HSE06 gives orthorhombic ordered Cd0.25Zn0.75Se0.25Te0.75 in Amm2 (+1% biaxial (010) strain at constant perpendicular cell length) a theoretical band-gap energy of 1.7 eV. rVV10 predicts that trigonal Ti3S4Se2 in P3m1 (fixed Ge3S4Se2 cell) has a theoretical band-gap energy of 0.0 eV. DD-PBE0 predicts that tetragonal ZnLuAsO in P4/nmm has a theoretical band-gap energy of 1.6 eV. HISS predicts that 2H-niobium disulfide (under uniaxial strain of +1% in the [11-20] direction) has a theoretical band-gap energy of 0.0 eV. When unstrained NbS2 (P63/mmc) is measured, the band gap is 0 eV (a metal, no gap). HSE06 gives monoclinic Zn2MgSe3 in Cm a theoretical band-gap energy of 2.7 eV. HSE06 predicts that orthorhombic PtPdCs4H4 in Cmmm has a theoretical band-gap energy of 1.9 eV. HSE06 gives triclinic ScYZnSSe3 in P1 (fixed ZnScInSSe3 cell) a theoretical band-gap energy of 2.8 eV. DD-r2SCANH predicts that trigonal ordered Mg0.5Cd0.5S0.25Se0.75 in P3m1 (+1% biaxial strain parallel to (11-20)) has a theoretical band-gap energy of 2.8 eV. evGW0@r2SCAN predicts that cubic Fe4VNb3Sb4 in P-43m has a theoretical band-gap energy of 0.2 eV. HSE06 gives trigonal ordered ScCuGe0.5Sn0.5 in P3m1 a theoretical band-gap energy of 0.0 eV. QSGW gives tetragonal oxygen (O) in P4_2/mnm (at a pressure of 4.5 GPa) a theoretical band-gap energy of 8.1 eV. AM05 predicts that tetragonal aluminum niobate (AlNbO4) in I4_1md (+2.25% [001]/[100] shear strain) has a theoretical band-gap energy of 1.9 eV. r2SCAN predicts that monoclinic Na2KGd3S6 in C2/m has a theoretical band-gap energy of 2.3 eV. HSE06 gives YAuP2 in I-4m2 (on the lattice of YNiP2) a theoretical band-gap energy of 0.0 eV. SG4 gives rhombohedral ordered Cd0.4Zn0.6S0.6Te0.4 in R3m a theoretical band-gap energy of 0.0 eV. revM06 predicts that orthorhombic chromium disilicide (CrSi2) in Fddd has a theoretical band-gap energy of 2.1 eV. Measurements on CrSi2 (C40, P6222) find a band gap of 0.35 eV (thermal gap, resistivity and Hall effect). HISS+SOC gives tetragonal TlCs4I4Cl in I4 a theoretical band-gap energy of 4.4 eV. HSE06 gives InBiTe2 in R3m a theoretical band-gap energy of 0.5 eV. r2SCAN predicts that ScHfV2P2 in I4mm has a theoretical band-gap energy of 0.0 eV. r2SCAN+D3(BJ) predicts that Ca3In2As4 in C2/m has a theoretical band-gap energy of 0.7 eV. HSE12s predicts that triclinic MoNb4 in P-1 has a theoretical band-gap energy of 0.0 eV. PBEsol gives BaSi in Cmcm a theoretical band-gap energy of 0.0 eV. HSE06 gives Sc2HfCu in P4/mmm (+0.5% uniaxial strain along [001]) a theoretical band-gap energy of 0.0 eV. HSE06 predicts that orthorhombic ordered AlAs0.25Sb0.75 in Amm2 (at a pressure of 3 GPa) has a theoretical band-gap energy of 1.2 eV.